When InGaSe$_{3}$ (No. 155) (on the lattice of InGaS3) is calculated with DFT (PBEsol) (remark: doubtful: the gap is so narrow that the bands may be crossed or inverted), the calculated band gap is 0.08 eV. We ran DFT-LDA on hexagonal La$_{2}$O$_{3}$ (-0.75% uniaxial strain along [1-100]) and found that its volume is 15.8 Å³ per atom. Measurements on unstrained La2O3 (Ia-3) find a volume of 18.62 Å³/atom (diffraction). When ordered HgSe$_{0.5}$Te$_{0.5}$ (No. 156) (+3% uniaxial strain along [11-20]) is calculated with DFT (PBEsol), the lowest optical phonon at the zone centre (negative if imaginary) is 17.66 cm⁻¹. We ran DFT (PBE) on ZnGeN2 (P3m1) (+1.6% uniaxial strain along [11-20]) and found that its lattice constant a is 3.209 Å, its lattice constant c is 5.343 Å, its density is 5.723 g/cm³, its mean distance to the nearest neighbour is 1.892 Å, its shortest distance from Ge to its first shell of neighbours is 1.798 Å and its longest distance from Ge to its first shell of neighbours is 2.009 Å. We ran PBE+D3(BJ) on cinnabar-type HgSe (+1% biaxial strain in the (0001) plane, other dimensions held) and found that its mean distance to the nearest neighbour is 2.561 Å, its shortest distance from Se to its first shell of neighbours is 2.561 Å and its longest distance from Se to its first shell of neighbours is 2.561 Å. When YSc$_{4}$InN$_{6}$ (No. 12) is calculated with DFT (PBEsol) (remark: doubtful), the mean electron effective mass is 0.32 electron masses. We ran GFN1-xTB (tight binding) on 2H-NbSe$_{2}$ (No. 194) (+1% biaxial strain in the (0001) plane) (remark: doubtful: it relaxed to a cell whose proportions differ from the given one's by over 8%) and found that its volume is 17.7 Å³ per atom. Experimentally, unstrained NbSe2 (P63/mmc) has a volume of 21.44 Å³/atom (diffraction). When CuCrTe$_{2}$ (No. 115) (on the lattice of CuAsTe2) is calculated with DFT (PBEsol), the net magnetic moment is 0.75 μB per atom. We ran DFT (r2SCAN) on Ga$_{2}$AlPAs$_{2}$ (No. 156) (-0.75% biaxial strain in the (11-20) plane) and found that its volume is 21.7 Å³ per atom. When Li$_{4}$BN$_{2}$Cl (No. 123) is calculated with DFT (PBEsol), the formation energy is -0.91 eV per atom. When a 2D sheet of PbFI (+1.5% biaxial strain in its plane) is calculated with SevenNet-l3i5 (machine-learned potential), the lowest optical phonon at the zone centre (negative if imaginary) is 27.63 cm⁻¹. We ran DFT (PBEsol) on NaKNiF$_{4}$ (No. 107) (-1.2% biaxial strain in the (001) plane) and found that its largest spin moment on one atom is 1.691 μB, its energy relative to the unstrained cell is 2.071 meV/atom and its mean in-plane stress, positive in tension is -1.619 GPa. When LiCrS$_{2}$ (No. 164) is calculated with DFT (PBEsol) (remark: not the ground state), the density is 3.358 g/cm³, the mean distance to the nearest neighbour is 2.434 Å, the lattice constant a is 3.454 Å, the lattice constant c is 5.889 Å and the mean distance from the Li site to its 6 nearest neighbours is 2.579 Å. In experiments on it, the density is 3.26 g/cm³ (ordered NiAs type, X-ray density, X-ray diffraction) and a = 3.456, c = 6.02 Å (diffraction). When TaC (No. 189) is calculated with DFT (r2SCAN), the formation energy is -0.22 eV per atom. Experimentally, TaC (Fm-3m) has a formation enthalpy of -144.63 kJ/mol (298 K). We ran DFT (PBE) on Nb$_{4}$V$_{2}$Ir$_{6}$Zn (No. 166) and found that its lattice constant a is 5.231 Å and its lattice constant c is 25.94 Å. We ran DFT (PBE) on ZrNb$_{3}$C$_{4}$ (No. 166) (-3% biaxial strain in the (0001) plane) and found that its density of states within about 0.2 eV of the Fermi level is 0.322 states/eV per atom, its energy relative to the unstrained cell is 39.57 meV/atom and its mean in-plane stress, positive in tension is -18.58 GPa. We ran DFT (PBE) on C14 Laves phase TiFe$_{2}$ (+2.4% uniaxial strain along [0001]) (remark: doubtful) and found that its density of states within about 0.4 eV of the Fermi level is 1.141 states/eV per atom, its spin polarisation near the Fermi level is -8.23 %, its largest spin moment on one atom is 1.701 μB, its energy relative to the unstrained cell is 5.660 meV/atom and its uniaxial stress, positive in tension is 6.097 GPa. In the lab, TiFe2 (P63/mmc) shows an ordered moment of 1.4 μB (for Fe, the largest, on the 6h site, at 4 K). When a 2D sheet of GeS is calculated with DFT (PBEsol) (remark: without LO-TO splitting), the highest zone-center phonon frequency is 330 cm⁻¹. We ran PBE+D3(BJ) on SbNbBi2F2 (P-6m2) and found that its volume is 20.5 Å³ per atom. When TiSiC2 (R3m) is calculated with PET-OMat-S (machine-learned potential), the volume is 11.9 Å³ per atom. We ran PBE0+SOC on B8 BaO (-1% biaxial strain in the (0001) plane) and found that its calculated band gap is 4.54 eV. Measurements on unstrained BaO (cubic, Fm-3m) find a band gap of 3.8 eV (300 K). When MoW$_{3}$S$_{6}$Se$_{2}$ (No. 8) (-1.6% uniaxial strain along [001]) is calculated with DFT (r2SCAN) (remark: doubtful), the mean electron effective mass is 0.51 electron masses. We ran MACE-MPA-0+D3(BJ) (machine-learned potential) on AsSbSe$_{2}$Te (No. 160) and found that its formation energy is -0.14 eV per atom. When cinnabar HgTe is calculated with DFT (r2SCAN), the calculated band gap is 0.89 eV. Experiment gives HgTe (F-43m) a band gap of 0 eV (a semimetal, at an unstated temperature). When wurtzite InP (No. 186) (+1% biaxial strain in the (0001) plane) is calculated with WC, the volume is 25.9 Å³ per atom. In the lab, unstrained InP (F-43m) shows a volume of 25.27 Å³/atom (diffraction). When ordered Hg₀.₅Cd₀.₅Se₀.₂₅S₀.₂₅Te₀.₅ (Pmm2, no. 25) ((001) plane strained biaxially by +1%) is calculated with DFT-LDA, the energy relative to the unstrained cell is 0.750 meV/atom and the mean in-plane stress, positive in tension is 0.432 GPa. We ran DFT (PBE) on Ba$_{2}$TiSnO$_{6}$ (No. 25) (+1% biaxial strain in the (001) plane) and found that its energy relative to the unstrained cell is 2.177 meV/atom and its mean in-plane stress, positive in tension is 2.670 GPa. When chalcopyrite CuGaTe$_{2}$ (+0.8% biaxial strain in the (001) plane) is calculated with PW91, the energy relative to the unstrained cell is 0.824 meV/atom and the mean in-plane stress, positive in tension is 0.559 GPa. When Ga4PAsSb2 (Cm) (-3% biaxial strain in the (001) plane) is calculated with MACE-MPA-0 (machine-learned potential), the energy relative to the unstrained cell is 14.46 meV/atom and the mean in-plane stress, positive in tension is -3.061 GPa. When a 2D sheet of CPH$_{6}$F is calculated with HSE06@PBE (remark: doubtful), the ionization potential is 7.98 eV. When AlTaO$_{4}$ (No. 113) is calculated with DFT (PBEsol), the lattice constant a is 4.714 Å, the lattice constant c is 5.724 Å, the density is 7.098 g/cm³ and the mean distance to the nearest neighbour is 1.891 Å. When AlTaO4 (alumotantite, Pbcn) is measured, the density is 7.47 g/cm³. We ran DFT (PBEsol) on Pt3Pd5 (Cmm2) (+1% biaxial strain in the (001) plane) and found that its density of states within about 0.2 eV of the Fermi level is 1.977 states/eV per atom, its energy relative to the unstrained cell is 2.871 meV/atom and its mean in-plane stress, positive in tension is 3.178 GPa.